First-principles data

According to r2SCAN with independent particles and r2SCAN's gap, zinc-blende CuCl in F-43m (on the r2SCAN structure) has an electronic permittivity of 4.71. Experiment gives it an electronic permittivity of 3.57 (zincblende).

According to r2SCAN+rVV10 with independent particles and G0W0's gap, chalcopyrite CdSnP2 in I-42d (on the r2SCAN+rVV10 structure) has an electronic permittivity of 10.1. As measured, it has an electronic permittivity of 10 (chalcopyrite).

At the r2SCAN level, triclinic TlSbS2 (using r2SCAN+D4 cell and atomic positions) shows an electronic permittivity of 8.54. When TlSbS2 (P-1) is measured, the electronic permittivity is 10.732 (300 K, refractive index dispersion).

At the PBE0 level, DyFeO3 orthoferrite shows an electronic permittivity of 4.95.

At the revPBE level, Er-211 (BaEr2CuO5) shows an electronic permittivity of 6.22.

At the r2SCAN level, natisite-type Li2TiGeO5 (using r2SCAN+D4 cell and atomic positions) shows an electronic permittivity of 3.51.

At the r2SCAN level, chalcopyrite CuGaS2 (using r2SCAN+D4 cell and atomic positions) shows an electronic permittivity of 7.39. As measured, it has an electronic permittivity of 6.15 (chalcopyrite).

According to r2SCANh, celestine (SrSO4) in Pnma has an electronic permittivity of 2.62.

At the PBE0 level, α-SnSe in Pnma shows an electronic permittivity of 12.7. As measured, SnSe (Pnma) has an electronic permittivity of 18 (single crystal, along b, 295 K, far-infrared reflectance).

At the revPBE level, orthorhombic CuGeO3 in Pmma (remark: it relaxed far from the starting structure) shows an electronic permittivity of 4.02. In the lab, CuGeO3 (Pmma) shows an electronic permittivity of 3.5 (along x).

According to HSEsol, zinc-blende InAs in F-43m has an electronic permittivity of 12.1. Measurements on it find an electronic permittivity of 12.6 (5.3e+18 carriers per cm³, n-type, from zero-field plasma reflection, infrared plasma reflection).

According to HSE06+D3, BaGd2ZnO5 in Pnma has an electronic permittivity of 4.12.

According to PBEsol, zinc-blende GaAs in F-43m (r2SCAN-optimized structure) (remark: on the structure from r²SCAN) has an electronic permittivity of 14.4. When it is measured, the electronic permittivity is 10.9 (300 K).

According to PBEsol, ceria (CeO2) in Fm-3m (on the r2SCAN structure) (remark: on the structure from r²SCAN) has an electronic permittivity of 7.86. Experimentally, it has an electronic permittivity of 5.31 (fluorite).

At the HSE06 level, Ba3NiTa2O9 in P-3m1 (r2SCAN-optimized structure) (remark: on the structure from r²SCAN) shows an electronic permittivity of 4.35.

At the r2SCAN level, sapphire (Al2O3) shows an electronic permittivity of 3.06. As measured, Al2O3 (R-3c) has an electronic permittivity of 3.1 (single crystal, 300 K).

At the r2SCAN+rVV10 with independent particles and HSE06's gap level, orthorhombic CsPbBr3 in Pnma (on the r2SCAN+rVV10 structure) shows an electronic permittivity of 4.18.

According to revPBE+D3, double perovskite Sr2YNbO6 has an electronic permittivity of 4.56.

According to revPBE+D3, green phase BaTm2CuO5 has an electronic permittivity of 6.32.

At the PBE+D3 level, cubic BP shows an electronic permittivity of 9.15. Experimentally, it has an electronic permittivity of 8.6 (zincblende).

According to PBE+D3, alpha-Bi2O2(SeO3) has an electronic permittivity of 5.21.

At the PBE+D3 level, SmAlO3 perovskite shows an electronic permittivity of 4.38.

According to revPBE, kotoite (Mg3(BO3)2) has an electronic permittivity of 2.87.

According to PBE+D3, corundum-type Mg4Ta2O9 has an electronic permittivity of 3.82.

According to PBE, orthorhombic PbHfO3 in Pbam has an electronic permittivity of 6.00.

At the r2SCAN with spin-orbit coupling, by independent particles and with the shift to HSE06's gap level, cubic perovskite LiBaF3 (r2SCAN-optimized structure) shows an electronic permittivity of 2.43.

According to r2SCAN, KTP-type RbTiO(AsO4) (r2SCAN+rVV10 optimized structure) has an electronic permittivity of 3.60.

At the revPBE+D3 level, eulytite (Bi4Si3O12) shows an electronic permittivity of 4.29.

At the HSE06 level, stibnite Sb2S3 in Pnma shows an electronic permittivity of 8.98. Measurements on it find an electronic permittivity of 7.2 (in the basal plane, 320 K, infrared reflectance).

At the r2SCAN+D3 level, BaMgF4 in Cmc2_1 shows an electronic permittivity of 2.24.

At the HSE06 level, BaCuB2O5 in C2 shows an electronic permittivity of 2.91.

According to PBE0, zinc-blende GaP has an electronic permittivity of 8.77. In experiments on it, the electronic permittivity is 9.11 (cubic).